ZnInGaSe3Te (P1) was studied in PET-OMAD-S+D3(BJ) (machine-learned potential), where its cell volume per atom equals 25.5 Å³/atom.
Within vdW-DF2, ScNbO4 (C2/c) is found to have a calculated band gap of 3.27 eV. Measurements on ScNbO4 (P2/c) find an optical gap of 4.8 eV (from a fit with excitons, not a Tauc plot, at room temperature, by diffuse reflectance, on a powder).
SrNiAuCd (R3m) (+4.5% biaxial strain in the (11-20) plane, other dimensions held) was studied in DFT-LDA, where its calculated band gap equals 0.00 eV.
MgLa3Y2 (P4/mmm) (ε = +1.5% along [110], all other strain components zero) was studied in r2SCAN meta-GGA (remark: doubtful: it relaxed to a cell whose proportions differ from the given one's by over 8%), where its wavenumber of the lowest-lying optical phonon at the Brillouin zone centre (negative if imaginary) equals 47.30 1/cm.
Within HSE06 hybrid DFT, Ga4GeAs2Se (I-42m) (on the lattice of Ga4GeSb2Se) is found to have a calculated direct gap Eg,dir of 0.274 eV.
Within SOGGA, Sn2SiGe3 (Cm) is found to have a N(E) within ~0.2 eV of EF of 0.025 states/eV per atom.
Li2CdSnSe2Te2 (C2) was studied in HSE06 hybrid DFT, where its calculated direct gap Eg,dir equals 1.862 eV and its directionally averaged hole effective mass (harmonic mean) equals 0.483 mₑ.
ordered Mg0.5Cd0.25Hg0.25Se (Pm) (at the lattice parameters of Mg2CdHgTe4) was studied in HSE06 hybrid DFT, where its calculated direct gap Eg,dir equals 1.416 eV.